First-principles data

1. Sr2LaAl9 [R-3m]: PBEsol room-temperature resistivity 35.3 uOhm cm
2. ZrHfB4 [Pmmm], 1/1 superlattice: r2SCAN room-temperature resistivity 5.1 uOhm cm
3. cubic ReO3 [Pm-3m], [111] axis strained uniaxially by +1.5%: PBEsol room-temperature resistivity 5.3 uOhm cm; vs measured: unstrained ReO3 (Pm-3m): resistivity = 6.95 μΩ cm (300 K)
4. InBSb2 [P-4m2], +1.6% uniaxial strain along [001]: PBEsol (remark: doubtful) room-temperature resistivity 73.6 uOhm cm
5. LiAu [P213], cell parameters taken from AuZn: PBEsol room-temperature resistivity 21.2 uOhm cm
6. ZnLi2Au [F-43m]: r2SCAN room-temperature resistivity 9.7 uOhm cm
7. In6ZrLi [P4/mmm]: PBEsol room-temperature resistivity 25.5 uOhm cm
8. ZrV4W [F-43m]: PBEsol room-temperature resistivity 114.8 uOhm cm